Computed values

According to WC, AsI$_6$Li$_2$Tl (R-3) has a directionally averaged hole effective mass (harmonic mean) of 0.408 m0.
According to PBEsol, orthorhombic AgCNS (Pnnm) ((001) in-plane biaxial strain of -1%) has a softest optical mode frequency at q = 0 (negative if unstable) of 17.71 cm-1, a mean high-frequency relative permittivity of 4.146 and an orientationally averaged refractive index in the long-wavelength limit of 2.036.
According to HSE06, Pb2SeTe (P4/nmm) (+1.6% biaxial strain in the (001) plane) (remark: without LO-TO splitting) has an ω$_{max}$(Γ) of 126 cm-1.
According to PBE0, FGaK$_2$O$_2$ (P-3m1) has a calculated min. direct gap of 5.811 eV.
According to mBEEF, Al$_2$Ga$_3$N$_2$P$_3$ (I-4m2) has a calculated bandgap energy of 0.5 eV.
According to HSE06, HfV$_{10}$Zr (C2/m) ((001) in-plane biaxial strain of +0.8%) has a calculated bandgap energy of 0.0 eV.
At the r2SCAN level, Al$_4$AuCaGe$_2$ (R-3m) (remark: without LO-TO splitting) shows an ω$_{max}$(Γ) of 318 cm-1.
At the r2SCAN level, spinel nickel germanate shows a magnetic moment per atom of 0.6 Bohr magnetons per atom.
According to PBEsol, tristrontium aluminate (Sr$_3$Al$_2$O$_6$) (I4/mmm) ((001) in-plane biaxial strain of +1.6%) has an energy difference ΔE with respect to the unstrained lattice of 5.815 meV/atom and a mean in-plane stress σ$_∥$ (positive = tensile) of 4.633 GPa.
According to HSE06, Nb$_3$Zn (Pm-3m) (remark: doubtful: the cell is unstable against strain in DFT) has a C$_{11}$ of 33.15 GPa, a C$_{12}$ of 228.1 GPa and a C$_{44}$ of 17.38 GPa.
At the LDA level, Ni$_5$Ta (Cmmm) shows a D(E) averaged from about 0.2 eV below to about 0.2 eV above E$_F$ of 0.785 states/eV per atom.
According to HSE06, Cu$_2$GeSr (R-3m) has a D(E) averaged from about 0.2 eV below to about 0.2 eV above E$_F$ of 0.231 states/eV per atom and an average v$_F$ of 8.386 10⁵ m/s.
According to LAK, MgO$_2$Zn (Pmmn) ((100) in-plane biaxial strain of +2%) has a calculated min. direct gap of 3.598 eV. Measurements on MgO2Zn (alloy, P63mc) find a band gap of 4.5 eV (film).
At the r2SCAN level, germanium (Ge) (Cmcm) shows a softest optical mode frequency at q = 0 (negative if unstable) of 32.94 cm-1, a κ$_l$,avg (300 K) of 23.95 W m⁻¹ K⁻¹ and an orientation-averaged phonon thermal conductivity at room temperature for isotopically pure material of 26.01 W m⁻¹ K⁻¹. Measurements on Ge (diamond, Fd-3m) find a thermal conductivity of 0.59 W/(cm K) (298 K).
At the r2SCAN+D3(BJ) level, SrMg2Sb2O8 (R-3) (on the lattice of SrMg2P2O8) shows a softest optical mode frequency at q = 0 (negative if unstable) of 106.8 cm-1, a mean high-frequency relative permittivity of 3.649, an orientationally averaged refractive index in the long-wavelength limit of 1.910 and a birefringence (n$_e$ − n$_o$) of -0.016.
At the MACE-MPA-0 (machine-learned potential) level, Zr2CO (P4/mmm) shows a Hill shear modulus of 115.4 GPa, a Young's modulus (Voigt–Reuss–Hill average) of 300.4 GPa, a C$_{11}$ of 401.0 GPa, a C$_{12}$ of 207.8 GPa, a C$_{13}$ of 141.3 GPa and a C$_{33}$ of 487.7 GPa.